DFT results

Calculations on Cs2PbF6 in P-3m1 with DFT-PBEsol yield a lowest optical phonon at the zone centre (negative if imaginary) of 51.31 cm⁻¹.
With MACE-MPA-0 (machine-learned potential), we obtain for orthorhombic intermetallic CoAg₃Ti₃Al in C222, no. 21 (remark: doubtful: it relaxed to a cell whose proportions differ from the given one's by over 8%) a shear modulus (Hill average) of 35.46 GPa, a Young's modulus (Hill average) of 97.39 GPa, a highest zone-centre vibration of the computed cell of 271.6 cm⁻¹, an energy of mixing from CoAg3Al4 and CoAg3Ti4 in the C222 structure of -19.64 meV/atom, a Poisson's ratio (Hill average) of 0.373 and a longitudinal speed of sound in a polycrystal of 4.952 km/s.
Calculations on the (010) face of orthorhombic intermetallic CrAl in Pnma, no. 62 (8.3-Å-thick slab) with DFT-PBEsol (remark: doubtful) yield a magnetic moment of 0.0 μB per atom.
With PBEsol+DMFT, we obtain for rhombohedral CaTiO₃ (calcium titanium oxide) in R-3, no. 148 a largest lasting moment of a d shell in the paramagnet of 0.000 μB and a largest instantaneous moment of a d shell of 1.165 μB.
With DFT-PBEsol, we obtain for rhombohedral SnGe₄SSe₄ in R3m, no. 160 a hole mass (harmonic mean over directions) of 0.239 m_e.
Calculations on chalcopyrite CuAlS₂ with PBEsol+U yield a calculated widest gap near the Fermi level of 2.312 eV and a calculated gap between filled and empty levels of 2.312 eV. Measurements on it find a band gap of 3.5 eV (optical absorption and thermoreflectance).
With HISS, we obtain for the (11-20) face of rhombohedral Sc₃S₂ (scandium sulfide) in R-3m, no. 166 (5.3-Å-thick slab) a work function of 2.9 eV.
Calculations on the (100) face of tetragonal Sc₄AsTe₃ in I4/mmm, no. 139 (14.2-Å-thick slab) with hybrid DFT (HSE06) yield a work function of 3.1 eV.